Simulation summary

Crystal & Symmetry & Theory & Result & experiment \\
\hline
ordered In$_{0.2}$Ga$_{0.8}$As$_{0.9}$P$_{0.1}$ & P1 & HSE06 hybrid DFT & theoretical E$_g$^dir 1.33 eV & - \\
LaRbGeSeS$_3$ & P2$_1$ & HSE06 hybrid DFT & theoretical E$_g$^dir 3.43 eV & - \\
RbNaAl2Se4 & C2 & HSE06 hybrid DFT & theoretical E$_g$^dir 3.46 eV & - \\
Bi$_2$PbO$_4$ & P2$_1$ & HSE06 hybrid DFT & theoretical E$_g$^dir 2.49 eV & - \\
(CH$_4$)(S$_8$) & Imm2 & HSE06 hybrid DFT & theoretical E$_g$^dir 3.90 eV & - \\
CdF2·H2O & P21 & HSE06 hybrid DFT & theoretical E$_g$^dir 5.85 eV; bandgap calculated with spin–orbit coupling (SOC) 5.83 eV & - \\
sodium peroxide & I4$_1$/acd & HSE06 hybrid DFT & theoretical E$_g$^dir 4.67 eV & - \\
SnBi4Po7 & P-3m1 & HSE06 hybrid DFT & theoretical E$_g$^dir 0.08 eV & - \\
SnCdAg$_2$Se$_4$ & I$\bar{4}$ & HSE06 hybrid DFT & theoretical E$_g$^dir 0.88 eV & - \\
Zn$_3$Ag$_2$SiO$_6$ & P31m & HSE06 hybrid DFT & theoretical E$_g$^dir 1.86 eV; bandgap calculated with spin–orbit coupling (SOC) 1.46 eV; crystal density 5.77 g cm⁻³; energy relative to competing phases 89 meV/atom & - \\
GaAl3O6 & R3 & r2SCAN+rVV10 & theoretical E$_g$^dir 5.87 eV & GaAl3O6 (alloy, R-3c): band gap 7.88 eV (film, XPS energy-loss onset) \\
Hf$_3$Ca$_2$O$_8$ & P$\bar{1}$ & HSE06 hybrid DFT & theoretical E$_g$^dir 5.64 eV; crystal density 7.14 g cm⁻³; energy relative to competing phases 49 meV/atom & - \\
K$_2$Sb$_4$O$_{11}$ & R$\bar{3}$c & HSE06 hybrid DFT & theoretical E$_g$^dir 2.49 eV & - \\
Sr2La2CoFeO8 & Amm2 & HSE06 hybrid DFT & theoretical E$_g$^dir 3.87 eV; crystal density 6.36 g cm⁻³; energy relative to competing phases 7 meV/atom & - \\
Al$_4$Ga$_2$Zn$_3$Se$_{12}$ & C2 & HSE06 hybrid DFT & theoretical E$_g$^dir 2.79 eV; bandgap calculated with spin–orbit coupling (SOC) 2.70 eV & - \\
cristobalite-type boron arsenate & - & r2SCAN+rVV10 & theoretical E$_g$^dir 5.94 eV & - \\
SrCa3CdO5 & Immm & r2SCAN meta-GGA & theoretical E$_g$^dir 2.01 eV & - \\
CuTaN2 & Pna21 & HSE06 hybrid DFT & theoretical E$_g$^dir 2.75 eV; bandgap calculated with spin–orbit coupling (SOC) 2.46 eV; crystal density 8.84 g cm⁻³; energy relative to competing phases 224 meV/atom & CuTaN2 (R-3m): optical gap 1.5 eV (powder, diffuse reflectance) \\
B1 magnesium telluride & - & r2SCAN+rVV10 & theoretical E$_g$^dir 2.84 eV & MgTe (F-43m): band gap 3.6 eV \\
sodium ditungstate & Cmc2$_1$ & r2SCAN meta-GGA & theoretical E$_g$^dir 2.88 eV & - \\
PtBa$_2$H$_4$ & Pnma & r2SCAN+rVV10 & theoretical E$_g$^dir 1.69 eV & - \\
ReCrTlO8 & P-3, no. 147 & HSE06 hybrid DFT & theoretical E$_g$^dir 3.37 eV; bandgap calculated with spin–orbit coupling (SOC) 3.37 eV & - \\
BeMg$_3$S$_4$ & Pmn2$_1$ & HSE06 hybrid DFT & theoretical E$_g$^dir 4.75 eV; crystal density 2.14 g cm⁻³; energy relative to competing phases 44 meV/atom & - \\
BaSiTeSe2 & Pnma & HSE06 hybrid DFT & theoretical E$_g$^dir 2.26 eV; bandgap calculated with spin–orbit coupling (SOC) 2.06 eV & - \\